With PBEsol+D3(BJ), we obtain for wurtzite AlN (-2.4% biaxial strain in the (0001) plane) an energy relative to the unstrained cell of 18.19 meV/atom and a mean in-plane stress, positive in tension of -12.17 GPa.

With DFT (PBEsol), we obtain for CsNiCl3-type CsCdBr₃ (+0.5% uniaxial strain along [0001]) an energy relative to the unstrained cell of 0.030 meV/atom and a uniaxial stress, positive in tension of 0.147 GPa.

Calculations on Ge3SSe5 [P3m1] with rev-vdW-DF2 yield a density of 5.307 g/cm³, a mean distance to the nearest neighbour of 2.558 Å, a lattice constant a of 3.589 Å, a lattice constant c of 18.09 Å and a mean distance from the Ge site to its 6 nearest neighbours of 2.563 Å.

With HSE06 hybrid DFT, we obtain for a two-dimensional (2D) nanosheet of HfSnSeS₃ (+1.6% uniaxial strain in its plane, at right angles to a shortest lattice vector, other dimensions held) a theoretical band gap of 0.9 eV.

With PET-OMat-S (machine-learned potential), we obtain for ZrGeO₄ [Cmmm, orthorhombic] (on the lattice of TiGeO4) (remark: without LO-TO splitting) a highest zone-center phonon of 889 cm-1. In the lab, unstrained ZrGeO4 (I41/a) shows a highest zone-centre phonon of 802 cm⁻¹ (powder, Raman spectroscopy).

With DFT (PBEsol), we obtain for Ti₅CN₄ [I4/m, tetragonal] a volume of 9 Å³/atom.

Calculations on Cd2ZnSeTe2 [Imm2] with DFT (PBE) yield a formation energy of -0.4 eV/atom.

With r2SCAN meta-GGA, we obtain for beta-Co a density of states within about 0.2 eV of the Fermi level of 0.659 states/eV per atom, a mean Fermi velocity of 5.419 10⁵ m/s, a spin polarisation near the Fermi level of -60.55 % and a largest spin moment on one atom of 1.965 μB. Measurements on Co (cubic close-packed (fcc), nanocrystalline, Fm-3m) find an ordered moment of 1.8 μB (film, 21.6 nm, for Co, 300 K, SQUID magnetometry).

With DFT (PBE), we obtain for CuPt-ordered GaAlAs2 [R3m] (+1.5% uniaxial strain along [0001]) a lowest optical phonon at the zone centre (negative if imaginary) of 67.29 cm⁻¹.

With WC, we obtain for a two-dimensional (2D) nanosheet of Al₄TeSe₂S a hole mass (harmonic mean over directions) of 0.249 m_e.

Calculations on Fe₃Co₂Ni [P4/mmm, tetragonal] (+2% uniaxial strain along [001]) with DFT-LDA (remark: doubtful: the average over energy may be far from the value at the Fermi level itself, and can even change the other way) yield a density of states within about 0.2 eV of the Fermi level of 1.192 states/eV per atom and a spin polarisation near the Fermi level of -73.23 %.

Calculations on Ti2CS2 [I4/mmm] with PBE+D3(BJ) yield a volume of 17 Å³/atom.

Calculations on rocksalt CsI (+1.5% biaxial strain in the (001) plane) with DFT (PBEsol) (remark: without LO-TO splitting) yield a highest zone-center phonon of 65 cm-1. Experiment gives unstrained CsI (Pm-3m) a highest zone-centre phonon of 63.7 cm⁻¹ (give or take 1.7).

Calculations on NbWS₃Se [P3m1, trigonal] (+2.4% biaxial strain in the (0001) plane, other dimensions held) with rev-vdW-DF2 (remark: doubtful: the average over energy may be far from the value at the Fermi level itself, and can even change the other way) yield a density of states within about 0.2 eV of the Fermi level of 0.475 states/eV per atom.

With AM05, we obtain for Zn3Sn [I4/mmm] a density of states within about 0.2 eV of the Fermi level of 0.311 states/eV per atom and a mean Fermi velocity of 14.89 10⁵ m/s.

Calculations on 4H-ZnSe [P6₃mc, hexagonal] with DFT (PBE) yield a theoretical band gap of 1.1 eV. In experiments on ZnSe (F-43m), the band gap is 2.8 eV (0 K).

With MACE-MPA-0 (machine-learned potential), we obtain for B2 RuAl [Pm-3m] (+2% biaxial strain in the (001) plane) an energy relative to the unstrained cell of 13.06 meV/atom and a mean in-plane stress, positive in tension of 7.412 GPa.

Calculations on Pb3ZrTi2O9 [P4mm] (+3% biaxial strain in the (001) plane) with DFT (PBEsol) yield an electron effective mass of 0.86 m_e.

Calculations on NbO₂ [I4₁/amd, tetragonal] with PBE+D3(BJ)-ATM yield a volume of 12 Å³/atom. In experiments on NbO2 (I41/a), the volume is 11.71 Å³/atom (diffraction).

With PET-OMAD-S (machine-learned potential), we obtain for Zr₅Al₂C₃ [R3̄m, rhombohedral] (-2.4% uniaxial strain along [0001], other dimensions held) an energy relative to the unstrained cell of 6.011 meV/atom and a uniaxial stress, positive in tension of -5.338 GPa.

Calculations on ordered In₀.₅Ga₀.₅N [P3m1, trigonal] with HSE06@PBE yield a theoretical smallest direct gap of 1.360 eV. Experiment gives In0.5Ga0.5N (alloy, wurtzite, P63mc) a band gap of 1.75 eV (film, 295 K, optical absorption).

Calculations on rocksalt LiCl [Fm3̄m, cubic] (-2% biaxial strain in the (001) plane) with r2SCAN meta-GGA yield an energy relative to the unstrained cell of 3.259 meV/atom and a mean in-plane stress, positive in tension of -1.657 GPa.

Calculations on Mg₂PtPb [P6₃/mmc, hexagonal] (at 1 GPa) with DFT (PBEsol) yield a lattice constant a of 4.710 Å, a lattice constant c of 8.384 Å, a density of 9.298 g/cm³, a mean distance to the nearest neighbour of 2.715 Å, a shortest distance from Mg to its first shell of neighbours of 2.714 Å and a longest distance from Mg to its first shell of neighbours of 3.095 Å.

Calculations on beta-Ge₃N₄ [P6₃/m, hexagonal] with PET-MAD-S 1.6 (machine-learned potential) yield a volume of 12 Å³/atom.